First-principles data

- Nb2SiTe4 in P-1: HSE06 theoretical band gap 0.37 eV; vs expt.: Nb2SiTe4 (monoclinic layered, P21/c): band gap 0.3 eV (single crystal, 77 K, ARPES)
- AlGaRh2 in P4/mmm: r2SCAN L* value 71, color coordinate a* 3, CIELAB b* (+ yellow, − blue) -3, C* 4
- PdTi3Se6 in R-3: r2SCAN atomic volume 20.7 Å³/atom
- Tl3Bi2NpSe6 in C2/m: r2SCAN+rVV10 per-atom electron population of the occupied Tl(6s) states 1.9, thallium 6s band centre (filled states only, valence band top at zero) -5.06 eV, per-atom electron population of the occupied Tl(6p) states 1.0, per-atom electron population of the occupied Bi(6s) states 2.0, bismuth 6s band centre (filled states only, valence band top at zero) -10.81 eV, per-atom electron population of the occupied Bi(6p) states 2.3
- InIr6B5 in C2/m: r2SCAN imaginary part of the interband dielectric function at 0.5 eV 60, imaginary part of the interband dielectric function at 0.75 eV 32, imaginary part of the interband dielectric function at 1 eV 28, imaginary part of the interband dielectric function at 1.25 eV 26, imaginary part of the interband dielectric function at 1.5 eV 25, imaginary part of the interband dielectric function at 2 eV 21
- NiLa2SiN in P21/m: r2SCAN imaginary part of the interband dielectric function at 3 eV 9.1, imaginary part of the interband dielectric function at 5 eV 7.5
- GaAuY in Pnma: r2SCAN product of resistivity and electron mean free path along the least favourable axis 24.3 ×10⁻¹⁶ Ω m²
- Co9GdSi4 in I4/mcm: r2SCAN per-atom electron population of the occupied Si(3p) states 3.1, DOS-weighted average of E − E_F over occupied Si 3p states -4.42 eV
- AgRhMg6 in I4/mmm: r2SCAN Rh 4d projected DOS at the Fermi level (states/eV per Rh atom) 0.43, Ag 4d projected DOS at the Fermi level (states/eV per Ag atom) 0.035
- GaCu2Sr in P63/mmc: r2SCAN Sr-site V_zz -7.56 ×10²¹ V/m², EFG asymmetry parameter η at the Sr site 0.00, Sr quadrupolar coupling constant C_Q (absolute value) 55.8 MHz, position of the highest-frequency peak in the strontium NQR spectrum 9.29 MHz, Cu-site V_zz 6.40 ×10²¹ V/m², EFG asymmetry parameter η at the Cu site 0.00
- Ru3ErBa4O12 in Cm: r2SCAN average net Bader charge per Ba atom 1.62 e, average net Bader charge per Er atom 2.16 e, average net Bader charge per Ru atom 1.84 e, average net Bader charge per O atom -1.18 e
- La4Y3S8 in C2/m: r2SCAN+rVV10 per-atom electron population of the occupied La(5d) states 2.1, per-atom electron population of the occupied La(4f) states 0.2, DOS-weighted average of E − E_F over occupied La 4f states -2.94 eV, per-atom electron population of the occupied Y(4d) states 1.9, per-atom electron population of the occupied S(3p) states 4.6, DOS-weighted average of E − E_F over occupied S 3p states -4.51 eV